## wurtzite AlAs
LDA results
average volume per atom: 23 A^3/atom
experiment: AlAs (F-43m): volume 22.67 Å³/atom (diffraction)

## ZrTa2C3 [No. 12]
PBEsol results
average volume per atom: 11 A^3/atom

## ordered YSc0.5Ga0.5N2 [No. 139]
PBE results
average volume per atom: 13 A^3/atom

## ordered Hf0.5Zr0.5GeO4 [No. 47]
optB88-vdW results
average volume per atom: 11 A^3/atom

## NaBiS2 [No. 166], (0001) in-plane biaxial strain of -0.8%
PBE results
average volume per atom: 24 A^3/atom

## Si4C3Ge [No. 38], +0.8% [010] uniaxial strain
PBEsol results
average volume per atom: 13 A^3/atom

## AlTaC2 [No. 186]
LDA results
average volume per atom: 13 A^3/atom

## wurtzite CdSe, Cmc2₁ starting structure
PBEsol results
average volume per atom: 28 A^3/atom
experiment: volume 28.05 Å³/atom (diffraction)